| Crystal | Symmetry | Functional | Incompressibility [GPa] | measured |
|---|---|---|---|---|
| yttrium thallium sulfide Y4TlS2 | Cmcm, No. 63 | r²SCAN | 77 | - |
| rubidium ruthenium fluoride RbRuF6 | R-3m, No. 166 | r²SCAN | 19 | - |
| Co3(C2O4)(SeO3)2 | C2/m, No. 12 | r2SCAN+U | 73 | - |
| Y4BSe3 | Cmmm, No. 65 | r²SCAN | 80 | - |
| Bi3Sb2Te2 | C2/m, No. 12 | r2SCAN+rVV10 | 39 | - |
| tantalum niobium antimonide TaNb4Sb2 | I4/mmm, No. 139 | r2SCAN+rVV10 | 81 | - |
| Mg5Te4S | I-4, No. 82 | r2SCAN+rVV10 | 42 | - |
| intermetallic ZrPd2 | Immm, No. 71 | r2SCAN+rVV10 | 166 | - |
| Sr2Hf7O16 | R-3 | r²SCAN | 197 | - |
| Pb5Ti5O14 | P1 | r2SCAN+U | 59 | - |
| rhenium carbide Re2C | R3m, No. 160 | r²SCAN | 415 | Re2C (P63/mmc): bulk modulus = 375 GPa (single crystal, single-crystal XRD under compression) |
| ScTe | P63/mmc | PBEsol | 72 | - |
| manganese germanide Mn12Ge5 | R32, No. 155 | r²SCAN | 72 | - |
| Ag3Au4 | Immm | r²SCAN | 131 | - |
| BaAgTeF | P4/nmm, No. 129 | r2SCAN+rVV10 | 49 | - |
| mercury zinc sulfide Hg2ZnS3 | Cmc21, No. 36 | r²SCAN | 64 | - |